First-principles data

Compound  Space group  Case  experiment  Functional  Remark  Result
(11$\bar{2}$0) CrMo$_{2}$WN$_{4}$ surface  P$\bar{6}$m2  7.0 Å slab  -  PBEsol  -  density of states within about 0.2 eV of the Fermi level 0.578 states/eV per atom
monoclinic HfO2  P21/c  (100) surface, 15.1 Å film  -  LDA  -  ionization energy 7.58 eV
Ag3Al2GaS6  P31m  -  -  r²SCAN  doubtful  mean electron effective mass 0.42 m_e
Bi$_{5}$HfLa$_{3}$  P6$_{3}$/mcm  zirconium replacing lanthanum, 1 out of 12  -  HISS  doubtful  density of states within about 0.4 eV of the Fermi level 0.235 states/eV per atom
CdO  Fm$\bar{3}$m  -  band gap = 0.84 eV (100 K, thermoreflectance)  r2SCAN+D4  doubtful: the gap is so narrow that the bands may be crossed or inverted  calculated band gap 0.06 eV
(101) Co$_{4}$LaCaP$_{4}$ surface  P4/mmm  7.1 Å slab  -  PBEsol+DMFT  -  largest lasting moment of a d shell in the paramagnet 0.140 μB; largest instantaneous moment of a d shell 1.382 μB; mass enhancement of the quasiparticles 1.253
(10$\bar{1}$0) Al$_{3}$CuIr$_{2}$Ru$_{2}$ surface  R$\bar{3}$m  6.1 Å slab  -  LDA  -  work function 4.78 eV
Mo$_{2}$AsP$_{2}$  Cm  -  -  HSE06  doubtful: it includes the strain energy of another functional's geometry  energy of mixing from Mo2P3 and Mo2As3 in the P-6m2 structure 30.61 meV/atom
(110) In$_{4}$Pd$_{5}$Hf surface  P4/mmm  4.7 Å slab  -  BEEF-vdW  -  work function 4.44 eV
Ti4Mn2Rh4Au2Al3Ga  Fmm2  -  -  HSE06  -  formation energy -0.64 eV/atom
SnY$_{5}$Te$_{4}$  I4/m  neutral tin interstitial, 30-atom simulation cell  -  r²SCAN  -  largest shift of a host atom 2.868 Å
(100) Cs$_{2}$TeCl$_{4}$Br$_{2}$ surface  I4/mmm  11.3 Å slab  -  HSEsol  -  calculated band gap 3.21 eV
(11$\bar{2}$0) Sn$_{4}$Rh$_{3}$ surface  R$\bar{3}$m  10.2 Å slab  -  r2SCAN+rVV10  -  surface energy 1.43 J/m2
Al$_{2}$Au$_{3}$Sr$_{3}$  P2$_{1}$/m  silver replacing gold (8-fold site), 1 out of 12  -  r²SCAN  -  substitution energy 1.15 eV
SnMgAt$_{4}$  C2/m  -  -  MGGAC  -  hole mass (harmonic mean over directions) 0.586 m_e
Mo$_{2}$WTaN$_{4}$  C2  neutral molybdenum vacancy (site 1 of 2), 24-site supercell, all Δμ = 0 relative to the elemental phases  -  r2SCAN+SOC  -  formation energy -1.55 eV